DFT results

Task: estimate the mTASK result for Zn3SSe2 [I-4m2] (+0.8% biaxial strain in the (001) plane).
Answer: computed direct band gap 3.298 eV

Task: estimate the HSE12s result for Rb2SeCl4IBr [#107].
Answer: computed VBM–CBM gap 2.34 eV

Q: What does r²SCAN give for Sr2Ir2ZnCd3 [#6]?
A: The formation energy per atom is -0.21 eV per atom.

Task: estimate the DSH result for Lu2YBiO6 [R3] (on the lattice of Lu2BiSbO6).
Answer: computed direct band gap 5.607 eV

Q: What does MVS give for NaAlS2 [C2/c]?
A: The conduction-band effective mass is 0.34 m_e.

Task: estimate the GGA-PBEsol result for La2Cu2GeSi [P4mm] (on the lattice of La2Ru2GeSi).
Answer: ab-plane electron-phonon resistivity at room temperature 45.48 uOhm cm, phonon-limited resistivity along the c axis at room temperature 179.5 uOhm cm, EPC constant λ 0.281 and mean free path of electrons at room temperature 6.176 nm

As measured, unstrained SnTiO3 (R-3) has a band gap of 1.82 eV (powder, diffuse reflectance).
Task: estimate the rVV10 result for SnTiO3 [P21/m] (+2.4% biaxial strain in the (010) plane, other dimensions held).
Answer: computed VBM–CBM gap 2.38 eV

Q: What does GGA-PBEsol give for PtAg3 [#221] (P = 4 GPa)?
A: The atomic volume is 15.7 Å3/atom.

Task: estimate the r²SCAN result for NbAuLi [#67].
Answer: atomic volume 16.9 Å3/atom

Q: What does GGA-PBEsol give for BaGeAs2O8 [C2/m]?
A: The atomic volume is 13.9 Å3/atom.

Task: estimate the HSE06+BSE result for LiLa2C3O9F [P-6m2] (remark: doubtful).
Answer: ground-state direct-exciton binding energy 1.359 eV and index of refraction at 589 nm (excitons included) 1.768

Task: estimate the LDA result for Cd3HgS2Te2 [#156] (-1% axial strain in the [0001] direction).
Answer: E(ε) − E(0) 0.569 meV atom⁻¹ and uniaxial stress (tension positive) -0.625 GPa

Task: estimate the MACE-MPA-0 (machine-learned potential) result for Au2CuSn [#6].
Answer: formation energy per atom 0.00 eV per atom

Measurements on GaN (P63mc) find a bulk modulus of 180 GPa.
Task: estimate the r²SCAN result for GaN (gallium nitride).
Answer: incompressibility 194 GPa

Task: estimate the PET-MAD-S 1.6 (machine-learned potential) result for wurtzite InAs [P63mc] (+1% uniaxial strain along [11-20]).
Answer: E(ε) − E(0) 0.646 meV atom⁻¹ and uniaxial stress (tension positive) 0.732 GPa

Task: estimate the PBEsol+SOC result for Sr2Cu2CoO2S2 [#139].
Answer: magnetic moment 0.20 μB per atom